{"formula": "B20 manganese monosilicide", "case": "(001) surface, slab thickness = 9.0 Å", "xc": "LDA", "work function [eV]": 4.4}
{"formula": "InGaAl2O6", "sg": "No. 8", "xc": "LDA", "volume [Å³ per atom]": 11}
{"formula": "ReTiMo2Te8", "sg": "Pmm2", "xc": "rVV10", "density of states within about 0.4 eV of the Fermi level [states/eV per atom]": 0.604, "spin polarisation near the Fermi level [%]": 1.61, "largest spin moment on one atom [μB]": 0.136}
{"formula": "Ge3Si3N8", "sg": "P-6", "case": "neutral Ge vacancy, 28-atom cell", "xc": "r2SCAN", "mean outward shift of the defect site's first shell of neighbours [Å]": 0.060, "largest shift of a host atom [Å]": 0.224}
{"formula": "Si3C2Ge", "sg": "I-4m2", "case": "(100) surface, 9.8 Å film", "xc": "r2SCAN", "calculated band gap [eV]": 0.0}
{"formula": "sodium ferrite", "sg": "No. 12", "case": "substitutional calcium on the sodium site, substitution level 1/8", "xc": "PBE", "remark": "doubtful: the moment doesn't fit the electron count, so bands are partly filled on this k-mesh", "net spin moment of the cell [μB]": 0.520, "largest spin moment on one atom [μB]": 3.818}
{"formula": "W5Mo", "sg": "No. 65", "xc": "PBE", "lattice constant a [Å]": 3.176, "lattice constant b [Å]": 4.498, "lattice constant c [Å]": 13.49, "density [g/cm³]": 17.49, "mean distance to the nearest neighbour [Å]": 2.749, "shortest distance between two atoms [Å]": 2.745}
{"formula": "Zn6S5Se", "sg": "No. 156", "case": "substitutional bromine on the sulfur site (site 4 of 5), substitution level 1/15", "xc": "PBEsol", "lattice constant a [Å]": 3.857, "lattice constant c [Å]": 18.93, "mean distance from the doped site to its 4 nearest neighbours [Å]": 2.634, "change in volume per atom [%]": 2.986}
{"formula": "β-Sn", "sg": "I41/amd", "case": "(001) surface, 8.7 Å film", "xc": "PBEsol", "work function [eV]": 4.0, "measured": "Sn (I41/amd): work function 4.38 eV (clean surface in vacuum)"}
{"formula": "D03 Fe3Ni", "xc": "r2SCAN", "density of states within about 0.4 eV of the Fermi level [states/eV per atom]": 0.628, "spin polarisation near the Fermi level [%]": -57.51, "shear modulus (Hill average) [GPa]": 90.07, "Young's modulus (Hill average) [GPa]": 233.1, "largest spin moment on one atom [μB]": 2.999, "Poisson's ratio (Hill average)": 0.294}
{"formula": "Ag4OF", "sg": "No. 10", "xc": "r2SCAN", "volume [Å³ per atom]": 15}
{"formula": "Fe2CoNiB2", "sg": "No. 42", "case": "(110) surface, slab thickness = 5.3 Å", "xc": "LDA", "density of states within about 0.2 eV of the Fermi level [states/eV per atom]": 0.913, "spin polarisation near the Fermi level [%]": -31.99}
{"formula": "Sn3SiGe4", "sg": "P3m1", "case": "Sb substituting for Ge (site 4 of 4), 25% Sb", "xc": "r2SCAN", "density of states within about 0.4 eV of the Fermi level [states/eV per atom]": 0.281}
{"formula": "PdPtSi2", "sg": "No. 11", "xc": "PBEsol", "density of states within about 0.4 eV of the Fermi level [states/eV per atom]": 0.247}
{"formula": "α-quartz germanium dioxide", "sg": "No. 154", "xc": "MACE-MPA-0 (machine-learned potential)", "volume [Å³ per atom]": 14, "measured": "volume 13.53 Å³/atom (diffraction)"}
{"formula": "CsLaNF", "sg": "No. 160", "case": "substitutional oxygen on the nitrogen site, substitution level 1/7", "xc": "PBEsol+D3(BJ)", "calculated widest gap near the Fermi level [eV]": 1.512, "calculated gap between filled and empty levels [eV]": 0.000}